Computed values

formula & symmetry & system & theory & remark & result & experiment \\
\hline
ScPb$_2$TaO$_6$ & Amm2 & +2% biaxial strain in the (001) plane, other dimensions held & PET-OMat-S (machine-learned potential) & without LO-TO splitting & highest Γ-point phonon frequency 678 cm^-1 & unstrained ScPb2TaO6 (Fm-3m): highest zone-centre phonon 830 cm⁻¹ (Raman scattering) \\
ordered In$_{0.5}$Al$_{0.5}$Sb & P3m1 & - & PBE+D3(BJ) & - & Debye characteristic temperature from elastic data 228.1 K & - \\
Li$_2$Ni$_3$O$_3$F$_2$ & I4/mmm & - & PBE+U & - & magnetic moment 0.00 μB per atom & - \\
GeSi$_{11}$ & P3m1 & - & LDA & - & directionally averaged hole effective mass (harmonic mean) 0.239 mₑ & - \\
SrN$_2$ (strontium diazenide) & I4/mmm & on the lattice of CaN2 & GGA-PBE & - & average nearest-neighbour interatomic distance 1.616 angstrom; ⟨d$_{NN}$⟩ (Sr site, 10-fold coordination) 2.580 angstrom & - \\
rock salt scandium phosphide & - & - & MACE-MPA-0 (machine-learned potential) & without LO-TO splitting & highest Γ-point phonon frequency 301 cm^-1 & - \\
SrAl2SnO6 & I-42m & - & LDA & - & calculated electronic band gap 1.03 eV & - \\
Mn$_4$Hf$_4$Ge$_7$ & I4/mmm & - & GGA-PBE & - & maximum site-projected spin moment 1.790 Bohr magnetons & - \\
Ni$_4$AgCuSn$_2$ & R-3m & -1.5% biaxial strain in the (10-10) plane & GGA-PBE & - & volume per atom 14.0 Å³/atom & - \\
BiSbSe2Te & R3m & +0.75% biaxial strain in the (0001) plane & PET-OMat-S+D3(BJ) (machine-learned potential) & - & volume per atom 29.3 Å³/atom & - \\
Mg3Zn3S5Se & P3m1 & -0.75% uniaxial strain along [11-20] & GGA-PBE & - & volume per atom 22.1 Å³/atom & - \\
Hf$_2$CrN$_3$ & P-3m1 & +4.5% biaxial strain in the (0001) plane & rSCAN & - & density of states within about 0.2 eV of the Fermi energy 0.351 states/eV per atom; spin polarisation of the electronic states near the Fermi level -7.79 %; maximum site-projected spin moment 1.946 Bohr magnetons & - \\